Calculated properties

beta-pyrochlore CsOs2O6
functional: revPBE
longitudinal sound speed: 5.68 km/s
speed of sound (shear): 3.34 km/s
Debye temperature θ_D: 444 K
experiment: Debye temperature 232 K (β-pyrochlore)

FeSi2 in Cmce
functional: rVV10
a: 9.931 Å
b: 7.803 Å
c-axis lattice parameter: 7.859 Å
experiment: a = 9.879, b = 7.801, c = 7.837 Å (polycrystal, 295 K, powder X-ray diffraction, on the paper's own axes)

MnGeO3 in Pbca, No. 61
functional: LDA
atomic volume: 11.6 Å³/atom
experiment: volume 12.07 Å³/atom (diffraction)

Li(H2SeO3)(HSeO3) in Pc, No. 7
functional: r²SCAN
atomic volume: 10.8 Å³/atom
experiment: volume 10.82 Å³/atom (diffraction)

Y5Pb3 in P6_3/mcm, No. 193
functional: r2SCANh
net spin moment: 0.00 Bohr magnetons per atom

gamma-Sn3N4
functional: GGA-PBEsol
atomic volume: 13.2 Å³/atom

Ca(OH)2 in P-3m1
functional: PBEsol, harmonic, on the crystal relaxed again in that
remark: without LO-TO splitting
maximum zone-center phonon frequency (no LO-TO splitting): 3660 cm⁻¹
experiment: highest zone-centre phonon 3640 cm⁻¹ (portlandite, powder, FTIR transmittance in KBr pellet)

V2C in Pbcn, No. 60
functional: r2SCAN+rVV10
atomic volume: 10.7 Å³/atom
experiment: volume 10.99 Å³/atom (diffraction)

Sc2Al in P6_3/mmc, No. 194
functional: BEEF-vdW, with its ensemble's spread
ΔH_f: -0.35 eV/atom

xenotime HoPO4
functional: RPBE
isotropic modulus of rigidity: 58.1 GPa
tensile modulus (isotropic): 150 GPa
ν_iso: 0.293
elastic tensor component C11: 211 GPa
elastic tensor component C12: 23.7 GPa
elastic tensor component C13: 86.1 GPa
experiment: Young's modulus 170 GPa (polycrystal, 98% dense), Poisson's ratio 0.299 (polycrystal, 98% dense)

Mg48Si34O85(OH)62 in Pm, No. 6
functional: HSE
calculated electronic band gap: 6.29 eV

C14 TiCr2 in P6_3/mmc, No. 194
functional: AM05
bulk modulus B: 213 GPa
experiment: bulk modulus 159 GPa (C14)

C15 ScNi2
functional: HSE06+D3
a: 6.757 Å
experiment: a = 6.926 Å (C15 Cu2Mg type)

zinc blende SiC
functional: optB88-vdW
bulk modulus B: 211 GPa
experiment: bulk modulus 221 GPa (zinc-blende (B3, 3C), powder, 300 K, in situ synchrotron XRD)

CaB3O3(OH)5·4H2O in P2_1/c, No. 14
functional: MS2
elastic tensor component C33: 49.0 GPa
elastic tensor component C44: 18.8 GPa
elastic tensor component C66: 14.3 GPa

La2Zr2O7 in Fd-3m, No. 227
functional: vdW-DF3-opt2
atomic volume: 14.3 Å³/atom
experiment: volume 14.26 Å³/atom (diffraction)

calcite-type MgCO3
functional: r2SCAN+D3
a: 4.625 Å
c-axis lattice parameter: 14.864 Å
experiment: a = 4.633, c = 15.016 Å (magnesite)

B2 RhGa in Pm-3m, No. 221
functional: GGA-PBEsol
atomic volume: 13.4 Å³/atom
experiment: volume 13.55 Å³/atom (diffraction)

orthorhombic GdMnO3
functional: LAK
Gd spin magnetic moment m_s: 6.91 μB
Mn spin magnetic moment m_s: 3.33 μB

kyawthuite (BiSbO4) in C2/c
functional: GGA-PBEsol
remark: the highest of several in any direction
zone-center LO phonon frequency: 716 cm⁻¹

LuCo3 in R-3m, No. 166
functional: LDA
a: 4.745 Å
c-axis lattice parameter: 23.269 Å
experiment: a = 4.955, c = 24.101 Å (PuNi3 type, X-ray diffraction)

RbTbSe2 in R-3m, No. 166
functional: B3LYP
remark: 4f levels left out
calculated electronic band gap: 3.25 eV

ThOS in P4/nmm, No. 129
functional: AM05
a: 3.939 Å
c-axis lattice parameter: 6.708 Å
experiment: a = 3.963, c = 6.747 Å (tetragonal)

covellite CuS in P6_3/mmc, No. 194
functional: r2SCANh
net spin moment: 0.00 Bohr magnetons per atom

Ir2S3 in Pbcn
functional: MACE-MPA-0 (a learned potential that was trained on PBE), at its own relaxed structure and not DFT's
atomic volume: 16.4 Å³/atom

LiH in Fm-3m, No. 225
functional: GGA-PBEsol
longitudinal sound speed: 10.8 km/s
speed of sound (shear): 7.31 km/s
Debye temperature θ_D: 1192 K
experiment: longitudinal speed of sound 10.67 km/s (polycrystal, 298 K, 6Li isotope, ultrasound), transverse speed of sound 7.18 km/s (polycrystal, 298 K, 6Li isotope, ultrasound), Debye temperature 953 K (0 to 300 K, calorimetric, 7LiH, average over temperature range)

orthorhombic Ni2Si
functional: AM05
elastic tensor component C33: 367 GPa
elastic tensor component C44: 67.9 GPa
elastic tensor component C66: 76.7 GPa

RuIn3 in P4_2/mnm, No. 136
functional: r²SCAN
atomization energy per atom: 3.62 eV/atom

Li2MoO3(TeO3) in P2_1/c, No. 14
functional: r2SCAN0
calculated electronic band gap: 5.35 eV

HfAu in P4/nmm
functional: PBE+D3
atomic volume: 19.0 Å³/atom

rutile MnF2 in P42/mnm
functional: rVV10
ΔH_f: -2.44 eV/atom
experiment: formation enthalpy -189 kcal/mol, or -2.73 eV/atom (single crystal, 298 K)

Bi2Mo2O9 in P2_1/c, No. 14
functional: SCAN
atomic volume: 14.7 Å³/atom
experiment: volume 14.81 Å³/atom (diffraction)